Computed values

Compound; Symmetry; measured; Method; Cell volume per atom [Å3/atom]
ZnGeN2; #160; ZnGeN2 (Pna21): volume 11.40 Å³/atom (diffraction); SevenNet-0 (machine-learned potential); 11.9